{"formula": "W₂MoO₉", "sg": "Cmmm, no. 65", "case": "(001) in-plane biaxial strain of +2%", "xc": "PET-OMAD-S (machine-learned potential)", "strain energy [meV/atom]": 15.92, "⟨σ∥⟩ (tension positive) [GPa]": 8.209}
{"formula": "Nb₂WVO₈", "sg": "Cmm2, no. 35", "xc": "r2SCAN meta-GGA", "net magnetic moment μ [μB per atom]": 0.24}
{"formula": "zircon-type ZrSiO₄", "case": "-1.5% uniaxial deformation along [110]", "xc": "DFT (PBEsol)", "computed direct gap Eg,dir [eV]": 4.797}
{"formula": "A15 triniobium aluminide", "xc": "PET-MAD-S 1.6 (machine-learned potential)", "cell volume per atom [A^3/atom]": 17.5}
{"formula": "titanium dioxide", "sg": "P3₂21, no. 154", "case": "(0001) in-plane biaxial strain of +1.6%", "experiment": "unstrained TiO2 (rutile, P42/mnm): highest zone-centre phonon 826 cm⁻¹ (Raman)", "xc": "DFT (PBEsol)", "remark": "without LO-TO splitting", "top zone-centre optical mode [cm^-1]": 964}
{"formula": "InLiSe", "sg": "P4/mmm, no. 123", "xc": "DFT (PBEsol)", "cell volume per atom [A^3/atom]": 24.5}
{"formula": "CeOTe", "sg": "P3m1, no. 156", "case": "(112̄0) in-plane biaxial strain of -0.8%", "xc": "DFT (PBE)", "computed band gap [eV]": 0.00}
{"formula": "ordered Zr₀.₂₅Ti₀.₇₅Si₀.₅Ge₀.₅", "sg": "Pmmm, no. 47", "xc": "PET-MAD-S 1.6 (machine-learned potential)", "remark": "without LO-TO splitting", "top zone-centre optical mode [cm^-1]": 344}
{"formula": "8H-ZnS", "sg": "P63mc", "experiment": "volume 19.71 Å³/atom (8-layer polytype, diffraction)", "xc": "PET-OMAD-S (machine-learned potential)", "cell volume per atom [A^3/atom]": 19.2}
{"formula": "V₄CrN₅", "sg": "I4/m, no. 87", "xc": "SevenNet-l3i5 (machine-learned potential)", "cell volume per atom [A^3/atom]": 8.8}
{"formula": "ordered Al₀.₂₅In₀.₇₅P₀.₂₅As₀.₇₅", "sg": "Pm, no. 6", "xc": "MACE-MPA-0 (machine-learned potential)", "cell volume per atom [A^3/atom]": 27.1}
{"formula": "InIr", "sg": "Pm-3m", "xc": "DFT (PBEsol)", "computed band gap [eV]": 0.00}
{"formula": "Cd₂AsI", "case": "2D form", "xc": "DFT (PBE)", "remark": "without LO-TO splitting", "top zone-centre optical mode [cm^-1]": 203}
{"formula": "W₄Mo₃", "sg": "Fmmm, no. 69", "case": "+1% (001) biaxial strain, out-of-plane dimension fixed", "xc": "LAK", "computed band gap [eV]": 0.00}
{"formula": "Pt₃NiSi₄", "sg": "R3, no. 146", "xc": "DFT-LDA", "average DOS within approximately ±0.2 eV of the Fermi level [states/eV per atom]": 0.336}
{"formula": "ordered AlTe₀.₂₅Se₀.₅S₀.₂₅", "sg": "P3m1, no. 156", "xc": "PBE+D3(BJ)", "electron effective mass m* [m0]": 0.45}